First-principles data

| compound | symmetry | theory | remark | result | experiment |
|---|---|---|---|---|---|
| MnCrNbO6 | P312 | r²SCAN+rVV10 | - | mean atomic volume 9.9 Å^3/atom | - |
| orthorhombic chromium orthoniobate | Imma, orthorhombic | r²SCAN+U | - | B_0 180 GPa | CrNbO4 (alloy, P42/mnm): bulk modulus = 180 GPa |
| tetragonal HgCsF₃ | P4/mmm, tetragonal | r2SCAN meta-GGA | - | formation enthalpy -2.16 eV/atom | - |
| tetragonal Ca₂Rb₃H₆ | I4/mmm, tetragonal | GGA-PBE | - | formation enthalpy -0.27 eV/atom | - |
| tetragonal IrW | P4/mmm, tetragonal | GGA-PBE | - | formation enthalpy -0.29 eV/atom | - |
| monoclinic V₂O₅H₃ | Cm, monoclinic | r2SCAN meta-GGA | - | mean atomic volume 8.6 Å^3/atom | - |
| tetragonal SnRb | P4₂/n, tetragonal | r2SCAN meta-GGA | - | calculated density 3.82 g/cm³; cohesive energy 2.36 eV/atom | - |
| ThSbO | C2/m | r2SCAN meta-GGA | - | mean atomic volume 21.9 Å^3/atom | - |
| tetragonal Pt₂Os₂Ta₃Sc | P4/mmm, tetragonal | GGA-PBE | - | formation enthalpy -0.53 eV/atom | - |
| rhombohedral SnAl₃Ni₄Li₂ | R3m, rhombohedral | r2SCAN meta-GGA | - | mean atomic volume 12.6 Å^3/atom | - |
| orthorhombic CrMn₄S₅ | Cmc2₁, orthorhombic | r2SCAN meta-GGA | - | maximum local moment m_max 4.15 μ_B; saturation magnetisation μ_0M_s 0.06 T; ferromagnetic stabilization energy relative to the lowest competing magnetic order -146 meV per magnetic atom | - |
| rhombohedral U₂Ce₃O₁₀ | R-3m, rhombohedral | r²SCAN+U | - | mean atomic volume 13.5 Å^3/atom | - |
| orthorhombic PtNiLi₂O₄ | Imma, orthorhombic | r²SCAN+U | - | magnetic moment 0.00 μB per atom | - |
| hexagonal Ni₃Ca | P6₃/mmc, hexagonal | r²SCAN+rVV10 | the magnetic order is undecided | magnetic moment 0.00 μB per atom | - |
| orthorhombic NiYGe₂ | Cmcm, orthorhombic | r2SCAN meta-GGA | - | calculated density 6.91 g/cm³; cohesive energy 4.88 eV/atom; density of states at the Fermi energy 0.396 per eV per atom | - |
| trigonal YCaNaF₆ | P3, trigonal | HSE06 hybrid DFT | - | mean atomic volume 12.3 Å^3/atom | - |